Calculated properties

tantalum mononitride (TaN) (I41md), (001) biaxial strain, ε = +1.6%
functional: r2SCAN meta-GGA
energy relative to the unstrained structure: 14.18 meV/atom
direction-averaged in-plane stress σip (positive for tension): 12.98 GPa

Ag2ZnSiO4 (Pc), +0.5% uniaxial strain along [001]
functional: DFT (PBEsol)
remark: without LO-TO splitting
top zone-centre optical mode: 899 cm-1

Mg3ZnSe3Te (Pm)
functional: PET-OMat-S (machine-learned potential)
E_f: -1.04 eV/atom

MgCu2GeTe4 (I-42m)
functional: r2SCAN meta-GGA
remark: without LO-TO splitting
top zone-centre optical mode: 262 cm-1

La2Al2SeS3 (Cm)
functional: HSE06 hybrid DFT
V/N: 22.9 Å³ per atom

Pb4SnS4Se (R3m)
functional: DFT (PBEsol)
remark: without LO-TO splitting
top zone-centre optical mode: 232 cm-1

KNa2P (Fm-3m)
functional: DFT (PBEsol)
remark: without LO-TO splitting
top zone-centre optical mode: 168 cm-1

HfSeH2 (R3m), (0001) biaxial strain, ε = -2.25%
functional: DFT (PBEsol)
calculated band-gap energy: 0.00 eV

HfNb2N (P4/nmm), (001) biaxial strain, ε = +2%
functional: DFT-LDA
calculated band-gap energy: 0.00 eV

Mo2WAl9 (Fmmm)
functional: r2SCAN meta-GGA
DOS near EF (about ±0.4 eV): 0.389 states/eV per atom

Cs2KCuF6 (Fm-3m)
functional: HSE06 hybrid DFT
magnetic moment: 0.20 Bohr magnetons per atom

antiperovskite Ca3SnO (Pm-3m)
functional: DFT (PBEsol)
V/N: 21.8 Å³ per atom
experiment: volume = 22.59 Å³/atom (diffraction)

Mg2SCl2 (P-3m1)
functional: rev-vdW-DF2
polycrystalline shear modulus in the Voigt-Reuss-Hill approximation: 18.76 GPa
isotropic Young's modulus in the Voigt–Reuss–Hill (VRH) scheme: 47.21 GPa
elastic stiffness coefficient c11: 97.67 GPa
elastic stiffness coefficient c12: 24.32 GPa
elastic stiffness coefficient c13: 11.45 GPa

Mg2Cd4Se3STe2 (P1)
functional: DFT (PBEsol)
remark: doubtful
static dielectric constant: 9.8

PtTiGeSi (Pmn21)
functional: DFT (PBEsol)
remark: without LO-TO splitting
top zone-centre optical mode: 370 cm-1

3R-molybdenum(IV) telluride, (0001) biaxial strain, ε = +3%
functional: GW (G0W0 from r2SCAN)
calculated band-gap energy: 0.71 eV
experiment: unstrained MoTe2 (2H): band gap = 1.0 eV (indirect)

full-Heusler HfCo2Ga, uniaxial strain ∥ [111]: -2%
functional: DFT (PBEsol)
remark: without LO-TO splitting
top zone-centre optical mode: 237 cm-1

Hf2TiS5Se (Cm), +4.5% [100] uniaxial strain, lateral dimensions fixed
functional: r2SCAN+D3(BJ)
remark: without LO-TO splitting
top zone-centre optical mode: 341 cm-1

LiMgInO3 (Imm2)
functional: DFT (PBEsol)
Debye temperature from elastic wave velocities: 603.8 K

SrNi2Si (Pmmn)
functional: r2SCAN+rVV10
DOS near EF (about ±0.2 eV): 0.385 states/eV per atom

Ba2SrGa2AsP3 (Cm)
functional: DFT (PBEsol)
E_f: -0.88 eV/atom

MgHfPtZn (F-43m)
functional: DFT (PBEsol)
lowest Γ-point phonon frequency excluding acoustic modes (imaginary reported as negative): 96.66 cm-1

Sc4Zr2In2ON (I4/mmm)
functional: DFT (PBEsol)
E_f: -1.32 eV/atom

trimanganese silicide (Mn3Si) (Pm-3m)
functional: r2SCAN+rVV10
E_f: -0.22 eV/atom
experiment: Mn3Si (Fm-3m): formation enthalpy = -137 kJ/mol (298 K)